Within revPBE+D3(BJ), AlNaSSe [R3m] (at the lattice parameters of AgAlSSe) is found to have a computed E_gap of 1.2 eV.

Within PBEsol+U, tetragonal barium titanate [P4mm] (at a pressure of 8 GPa) (remark: doubtful) is found to have a computed E_gap of 2.1 eV. When BaTiO3 (P4mm) at ambient pressure is measured, the band gap is 3.1 eV (single crystal).

Within DFT-PBEsol, Hg4S5Se3Zn4 [Cm] ([100] axis strained uniaxially by +2%) is found to have a distance from mercury to the furthest atom in its first coordination sphere of 2.650 Å and an average transverse strain of -0.701 %.

AlN [F-43m] was studied in DFT (LDA), where its ν_VRH equals 0.255, its Vickers hardness H_V from an empirical formula equals 18.69 GPa, its isotropic aggregate V_P equals 10.66 km s⁻¹, its S-wave velocity of the polycrystalline material equals 6.113 km s⁻¹ and its elastic Debye temperature θ_D equals 929.9 K. When AlN (P63mc) is measured, the Poisson's ratio is 0.24 (ceramic, substrate material) and the longitudinal speed of sound is 10.4 km/s. When AlN (hexagonal, P63mc) is measured, the Debye temperature is 950 K (from elastic constants, from polycrystalline elastic constants). When AlN (wurtzite, P63mc) is measured, the Vickers hardness is 12 GPa (ceramic, 298 K) and the transverse speed of sound is 6333 m/s.

Fe2MnNi3 [P4/mmm] was studied in DFT-PBE, where its computed E_gap equals 0.0 eV.

Br3Cd2Cl3Cs2 [P-6m2] (+3% equibiaxial strain in (10-10)) was studied in PET-OMAD-S (machine-learned potential), where its volume equals 33 Å³ per atom.

Within PBE+D3(BJ), Mg5O7Sn2 [C2/m] is found to have a computed E_g (direct) of 1.463 eV.

CdZn2S3 [P63mc] was studied in DFT-r2SCAN, where its second-order elastic constant C33 equals 137.2 GPa and its second-order elastic constant C44 equals 21.71 GPa.

ErNbO4 [I-4m2] (+2% biaxial strain in the (001) plane) was studied in PBEsol+U, where its magnetic moment per atom equals 0.5 μ_B/atom.

CaGaN [P4/nmm] was studied in DFT-PBEsol, where its volume equals 16 Å³ per atom. When CaGaN (P4/nmm) is measured, the volume is 16.05 Å³/atom (diffraction).

Within PBEsol+D3(BJ), antifluorite lithium telluride [Fm-3m] ([001] axis strained uniaxially by +1.5%) is found to have a volume of 21 Å³ per atom. Experimentally, unstrained Li2Te (Fm-3m) has a volume of 22.93 Å³/atom (diffraction).

An atomically thin sheet of Sb2S3 (antimony trisulfide) (uniaxial strain of +2% in the sheet plane, transverse to the shortest primitive vector, no Poisson relaxation) was studied in DFT-r2SCAN, where its ionization potential equals 5.5 eV.

SnF2 (stannous fluoride) [P41212] was studied in WC, where its computed E_gap equals 3.2 eV.

zinc-blende SiSn was studied in GFN1-xTB (tight binding), where its volume equals 27 Å³ per atom.

Ba2TiSnO6 [Pmm2] (+1.6% uniaxial strain along [001], other dimensions held) was studied in DFT-PBE (remark: doubtful), where its directional harmonic mean hole mass ⟨1/m_h*⟩⁻¹ equals 1.192 m₀.

YTaO4 [P-4m2] was studied in DFT-PBEsol (remark: doubtful), where its c-axis lattice parameter equals 5.340 Å.